First-principles data

[HISS] tetragonal Al8Hf (space group I4/mmm, no. 139): calculated electronic band gap = 0.00 eV
[r2SCAN meta-GGA] tetragonal Ga10La2Ni (space group I4/mmm, no. 139), +1% biaxial strain in the (100) plane: D(E) averaged from about 0.4 eV below to about 0.4 eV above E_F = 0.245 states/eV per atom, avg. in-plane stress (+ = tension) = 1.004 GPa
[PBEsol+D3] monoclinic C4H7I2NS2 (space group Cc, no. 9): reciprocal of the direction-averaged inverse hole effective mass = 2.204 m_0
[r2SCAN meta-GGA] Hg4STe3 (space group P3m1): polycrystalline shear modulus in the Voigt-Reuss-Hill approximation = 12.20 GPa, VRH Young's modulus = 33.45 GPa, elastic stiffness coefficient c11 = 59.32 GPa, elastic stiffness coefficient c12 = 38.48 GPa, elastic stiffness coefficient c13 = 29.89 GPa, elastic stiffness coefficient c33 = 75.33 GPa
[DFT (PBEsol)] Mg2Ge (space group Pnma), +0.8% biaxial strain in the (001) plane: D(E) averaged from about 0.4 eV below to about 0.4 eV above E_F = 0.218 states/eV per atom, strain energy per atom = 0.844 meV atom⁻¹, avg. in-plane stress (+ = tension) = 0.868 GPa
[r2SCAN meta-GGA] orthorhombic TeZn (space group Pnma, no. 62), at 2 GPa: conduction-band effective mass = 0.22 m_0; vs experimental value: TeZn (F-43m) at ambient pressure: electron mass 0.13 m_e
[r²SCAN+D3(BJ)] orthorhombic ReS8WZr2 (space group Pmm2, no. 25): average volume per atom = 19.8 Å³/atom
[DFT-LDA] trigonal AlCoFe (space group P3m1, no. 156): magnetic moment per atom = 0.71 Bohr magnetons per atom